Calculated properties

crystal & symmetry & case & theory & remark & result & measured \\
\hline
1T-palladium diselenide & - & +2% [0001] uniaxial strain, lateral dimensions fixed & GGA-PBEsol & - & lowest optical phonon at the zone centre (negative if imaginary) 113.8 cm⁻¹ & - \\
K2CaSnS4 & P2/m & - & GGA-PBEsol & - & calculated smallest direct gap 0.523 eV & - \\
AlNaRbCsH6 & F-43m, no. 216 & (001) biaxial strain, ε = +1% & HSE & - & calculated band gap 3.2 eV & - \\
Zr2CoSi2 & C2/m & +0.8% uniaxial strain along [010] & r2SCAN+rVV10 & - & volume 16 Å³ per atom & - \\
AgCuCdSnSeS3 & P1 & +1.5% biaxial strain in the (010) plane & r²SCAN & - & lattice constant a 5.723 Å; lattice constant b 5.552 Å; lattice constant c 7.219 Å; density 5.031 g/cm³; mean distance to the nearest neighbour 2.410 Å; shortest distance from Sn to its first shell of neighbours 2.451 Å & - \\
BaSrFeTaO6 & F-43m & - & LDA & not the ground state & net magnetic moment 0.5 μB per atom & - \\
CaHfSb & P4/nmm & - & HSE & - & bulk modulus 66 GPa & - \\
Cs2PdI6 & Fm-3m & - & r²SCAN & - & density 4.922 g/cm³; mean distance to the nearest neighbour 3.016 Å; lattice constant a 11.52 Å; mean distance from the I site to its first shell of neighbours 2.713 Å & a = 11.332 Å (single crystal, single-crystal X-ray diffraction) \\